| Formula | Space group | System | expt. | Theory | Result |
|---|---|---|---|---|---|
| Rh2SiZn | Fm-3m | - | - | DFT (r2SCAN) | E_f -0.69 eV per atom |
| ilmenite magnesium metastannate | - | - | - | r2SCAN+U, scaled to measurement | r2SCAN+U-derived photon energy of Mn(II) emission 1.91 eV |
| BaGe2Pd | Pmmn | - | - | DFT (r2SCAN) | density ρ 6.66 g cm⁻³; energy above the convex hull of competing phases 17 meV atom⁻¹; cohesive energy 4.14 eV per atom; electronic DOS g(EF) 0.30 per eV per atom |
| Cu3TaSe3S | R3m | - | - | DFT (r2SCAN) | incompressibility 39 GPa |
| ordered CdTe0.8S0.2 | R3m | - | - | the study of doping limits (r2SCAN, against HSE06's band edges) | E_CBM − E_pin for n-type doping -0.623 eV; p-type doping limit above the VBM -0.19 eV |
| Li2GeVO5 | P4/nmm | - | - | DFT (r2SCAN) | incompressibility 104 GPa |
| Ba4H6O | P42/nmc | - | - | DFT (r2SCAN) | density ρ 3.81 g cm⁻³; energy above the convex hull of competing phases 38 meV atom⁻¹; cohesive energy 3.25 eV per atom |
| Bi2NiO12Pb2Ti3 | P1 | - | - | r2SCAN+U | maximum local moment m_max 1.67 Bohr magnetons; saturation magnetization 0.00 T; energy by which FM order is favored over the best competing order -2 meV per magnetic atom |
| Co2NiGe2 | Pmma | (211) surface, no spin | - | DFT-PBEsol | work function Φ 4.79 eV |
| Al2CTa3 | P4132 | - | - | DFT (r2SCAN) | surface energy of the most stable facet and termination 2.12 J/m^2; electron work function for the energetically most favorable surface orientation and termination 4.48 eV |
| Ga4LaSr(11-24) slab | P6/mmm | - | - | DFT (r2SCAN) | work function Φ 3.52 eV |
| As4Sc5Te | Immm | - | - | DFT (r2SCAN) | mean atomic volume 21.5 Å³ per atom |
| FeGe2MgO6 | C2/c | - | - | r2SCAN+U | incompressibility 132 GPa |
| Lu2MgNi9 | R3m | - | - | r2SCAN, from the Fermi surface | direction-averaged plasma frequency 3.10 eV |
| hexagonal Laves phase Os2Tb(10-12) slab | - | - | - | the study of adsorption in BEEF-vdW (on RPBE's structures) | BEEF-vdW ensemble uncertainty in the O adsorption energy 0.19 eV; BEEF-vdW ensemble uncertainty in the N adsorption energy 0.28 eV; Bayesian error estimate (BEEF-vdW) for the difference in nitrogen and oxygen adsorption energies 0.38 eV |
| calcium tetraboride(0 0 1) slab | P4/mbm | - | - | DFT (LDA) | work function Φ 3.08 eV |
| CTa3 | R-3m | F at infinite dilution | - | DFT (r2SCAN) | solution energy of F on the C site -1.28 eV; heat of solution of fluorine on the carbon sublattice at the solubility limit 2.90 eV; volume change per F atom substituting for C 2.9 Å³ |
| Tl2CuNbS4 | C2/c | - | - | hybrid DFT (HSE06) | computed Eg (direct) 2.77 eV; computed band gap including spin-orbit coupling 2.47 eV |
| ordered Sn0.5Si0.5O2 | Cmcm | - | - | hybrid DFT (HSE06) | computed Eg (direct) 3.93 eV |
| Cu2LaMg4(0 0 1) slab | P42/mnm | - | - | DFT (r2SCAN) | work function Φ 3.60 eV |
| InN2Y3 | P63/mmc | - | - | r2SCAN+rVV10 | mean atomic volume 18.8 Å³ per atom |
| CaBiO2Cl | P21/m | - | - | DFT (r2SCAN) | E_f -2.24 eV per atom |
| As2KNaO7Zn | P21/c | - | - | DFT (r2SCAN) | incompressibility 33 GPa |
| BaO9Si4 | P-6c2 | - | - | G0W0 from r2SCAN | computed difference between the direct and fundamental G0W0 band gaps without excitonic effects 0.22 eV |
| Gd2OS2 | Pnma | - | - | DFT (r2SCAN) | G 37 GPa; Young's modulus E 95 GPa |
| O8Ru2Sr | R-3 | - | - | DFT (r2SCAN) | net magnetic moment μ 0.18 μB per atom |
| Co36O37 | Cm | - | - | r2SCAN+U | density ρ 5.15 g cm⁻³ |
| Ir2LaP | P6222 | - | - | DFT (r2SCAN) | density ρ 12.23 g cm⁻³; energy above the convex hull of competing phases -58 meV atom⁻¹; cohesive energy 6.49 eV per atom; electronic DOS g(EF) 0.25 per eV per atom |
| GeSnTb(0 1 0) slab | Cmcm | - | - | RPBE | energy of hydrogen adsorption with the revised Perdew–Burke–Ernzerhof (RPBE) functional -0.09 eV; E_ads of NH2 (RPBE) -0.86 eV; H adsorption energy minus NH2 adsorption energy (RPBE) 0.76 eV |
| Ca3Ti2O7 | Cmc21 | - | band gap = 3.94 eV (single crystal, 300 K, optical absorption) | DFT (r2SCAN) | computed E_gap 2.90 eV |
| Co3GaGe2(20-21) slab | P6/mmm | - | - | DFT (r2SCAN) | work function Φ 4.64 eV |
| Ni3Si2Zr | C2/m | - | - | a learned potential, on slabs that it relaxed and DFT didn't | average surface energy of the equilibrium crystal shape from slabs relaxed with a machine-learned potential rather than DFT 2.40 J/m^2; Wulff area fraction of the main facet family from slabs relaxed with a machine-learning potential but not with DFT 27.9 %; equilibrium morphology flatness from MLFF-optimised slabs without DFT re-optimisation 1.04; equilibrium morphology elongation (slabs optimised with an ML potential, not with DFT) 1; equilibrium morphology sphericity (slabs optimised by ML potential, not by DFT) 0.96 |